Q: What does DD-PBE0 give for Be₂C₃ in Pnnm, No. 58?
A: The calculated E_gap is 1.87 eV.

Task: estimate the TPSS result for Ti in P6/mmm (+0.5% uniaxial strain along [0001]).
Answer: volume 16.7 Å^3/atom
Experimentally, unstrained Ti (P63/mmc) has a volume of 17.66 Å³/atom (diffraction).

Q: What does optB88-vdW give for PbCoC₂O₆ in R3̄m, No. 166?
A: The average DOS within approximately ±0.2 eV of the Fermi level is 0.469 states/eV per atom, the spin polarisation of the electronic states near the Fermi level is -100 % and the maximum local spin moment is 2.538 μB.

Q: What does HSE06+BSE give for Ba2Li2STeF2 in P4mm?
A: The 50th-percentile optical transition energy is 6.076 eV.

Task: estimate the GGA-PBEsol result for K2NiCl5 in I4mm.
Answer: E_form -1.31 eV atom⁻¹

Q: What does MACE-MPA-0 (machine-learned potential) give for HfTa₂CrC₄ in C2/m, No. 12?
A: The E_form is -0.55 eV atom⁻¹.

Q: What does PBEsol+DMFT give for TiCo₄Ge₃ in I4/mmm, No. 139 (under biaxial strain of -1.2% in the (001) plane)?
A: The maximum PM-phase persistent d-shell moment is 0.341 μB, the maximum equal-time d-shell moment is 1.578 μB and the mass enhancement m*/m is 1.587.

Task: estimate the GGA-PBEsol result for PtMn in P4/mmm, No. 123 (ε_[100] = +1.5%, uniaxial) (remark: doubtful: the run may have ended in a false, metastable or unconverged electronic or spin state).
Answer: c lattice constant 3.663 Å
Experiment gives unstrained PtMn (P4/mmm) c = 3.67 Å (powder).

Q: What does GGA-PBEsol give for YAuO2 in P63/mmc (remark: without LO-TO splitting)?
A: The highest-frequency Γ mode without LO–TO splitting is 684 cm^-1.

Task: estimate the LDA result for InGa₆P₇ in I4̄m2, No. 119 (under biaxial strain of +2% in the (110) plane).
Answer: calculated E_gap 1.07 eV

Task: estimate the r²SCAN result for Ca₂AuO₂Cl in R3̄m, No. 166 (under biaxial strain of -1% in the (0001) plane).
Answer: calculated minimum direct band gap 3.389 eV

Q: What does GGA-PBEsol give for GaAlSbAs in Pmm2, No. 25?
A: The volume is 25.8 Å^3/atom.

Q: What does r²SCAN give for wurtzite-stannite MgCu₂SiS₄?
A: The conduction-band effective mass is 0.27 m_0.

Q: What does LDA+U give for lithium hexafluoroplumbate in P3̄1m, No. 162 (remark: doubtful)?
A: The harmonic average of the effective mass of holes over crystal directions is 4.948 m_0.

Task: estimate the GGA-PBEsol result for CdHgZn2S4 in I-42m.
Answer: volume 22.0 Å^3/atom

Q: What does MACE-MPA-0 (machine-learned potential) give for Ag₂CeN₂ in P3̄m1, No. 164 (under biaxial strain of -2.4% in the (0001) plane)?
A: The volume is 15.5 Å^3/atom.

Q: What does GGA-PBEsol give for Mn₃FePd₂ in P4/mmm, No. 123?
A: The volume is 13.0 Å^3/atom.

Q: What does HSE06 give for Co₃NiAl₄ in P3m1, No. 156?
A: The average DOS within approximately ±0.2 eV of the Fermi level is 0.296 states/eV per atom, the spin polarisation of the electronic states near the Fermi level is -11.14 % and the maximum local spin moment is 1.909 μB.

Q: What does r²SCAN give for Ca₃Ag₂Ga in P4/mmm, No. 123 (under biaxial strain of -1% in the (100) plane)?
A: The average DOS within approximately ±0.2 eV of the Fermi level is 0.571 states/eV per atom, the strain energy is 1.449 meV/atom and the mean in-plane stress (negative in compression) is -0.866 GPa.

Task: estimate the HSE06 result for Sr2Mn3Sb2O2 in I4/mmm (spins ferromagnetic).
Answer: magnetization M 1.57 μB/atom

Q: What does HSE06 give for Sc₆RuSe₂ in P6̄2m, No. 189 (P = 12 GPa)?
A: The calculated E_gap is 0.00 eV.

Task: estimate the r²SCAN result for Sc₃CoPt₂ in P4/mmm, No. 123 (P = 4 GPa) (remark: doubtful).
Answer: maximum local spin moment 1.454 μB

Task: estimate the PBEsol+D3(BJ) result for In4Bi in P-3m1 (+1.2% shear strain between [0001] and [11-20]).
Answer: average DOS within approximately ±0.2 eV of the Fermi level 0.418 states/eV per atom, strain energy 0.091 meV/atom and τ_shear 0.116 GPa

Task: estimate the r²SCAN result for 4H-Ge in P63/mmc.
Answer: single-crystal elastic constant C33 178.5 GPa, single-crystal elastic constant C44 46.64 GPa, Poisson's ratio from the Hill-averaged bulk and shear moduli 0.211, Vickers hardness (empirical model) 8.260 GPa, polycrystalline longitudinal sound velocity 5.317 km/s and speed of sound (shear waves, polycrystal) 3.219 km/s
As measured, Ge (Fd-3m) has a microindentation hardness of 7.644 GPa, a longitudinal speed of sound of 5.32 km/s and a transverse speed of sound of 3.1 km/s (293 K). As measured, Ge (cubic, Fd-3m) has a Poisson's ratio of 0.278.

Q: What does rVV10 give for carbon diselenide in Pa3̄, No. 205 (P = 6 GPa)?
A: The conduction-band effective mass is 1.32 m_0.

Q: What does HSE06 give for Cs₄Au₂AsP in Amm2, No. 38 (ε_[100] = -1.6%, uniaxial)?
A: The volume is 36.4 Å^3/atom.

Task: estimate the r²SCAN result for Pb₂CaNBi in P4/mmm, No. 123.
Answer: E_form -0.18 eV atom⁻¹

Q: What does r²SCAN give for InGaAl₈As₄P₆ in Pm, No. 6 (under biaxial strain of +0.75% in the (001) plane) (remark: doubtful)?
A: The conduction-band effective mass is 0.34 m_0.

Q: What does r²SCAN give for ZnBeSeTe in P3m1, No. 156?
A: The E_form is -0.62 eV atom⁻¹.

Task: estimate the MACE-MPA-0 (machine-learned potential) result for ScZrTaO₆ in P4₂nm, No. 102.
Answer: volume 12.6 Å^3/atom

Task: estimate the WC result for PbGa₂Se₂Te₂ in Cccm, No. 66.
Answer: volume 28.5 Å^3/atom

Task: estimate the HSE06 result for Nb₃Si₂ in P4/mbm, No. 127 (under biaxial strain of +1.6% in the (100) plane).
Answer: calculated E_gap 0.00 eV